First-principles data

hybrid DFT (HSE06) gives Ti3Pt3Pb2Si in P3m1 (lattice parameters set to Ti3Pt3Ge2Si values) a calculated direct band gap of 1.758 eV.
r2SCAN+D4 predicts that CsRb3TeHI in Imm2 (+1.5% shear deformation between [100] and [010]) has a calculated direct band gap of 2.539 eV.
DD-r2SCANH predicts that Sc2Te3 in P21/m has a calculated direct band gap of 1.120 eV.
BEEF-vdW predicts that NaInO2 in P63/mmc has a calculated direct band gap of 1.891 eV. In experiments on NaInO2 (rhombohedral delafossite, R-3m), the band gap is 3.9 eV (powder, diffuse reflectance spectroscopy).
AK13 predicts that AlB2N3 in Cmc21 (at 4 GPa) has a calculated direct band gap of 5.606 eV.
SCAN0 gives Ba3Sr4O7 in Immm a calculated direct band gap of 4.840 eV.
WC gives Al3AsSb2 in P3m1 (1 GPa) a calculated direct band gap of 0.413 eV.
DFT (r2SCAN) predicts that Sr2SeTe in R3m has a calculated direct band gap of 2.750 eV.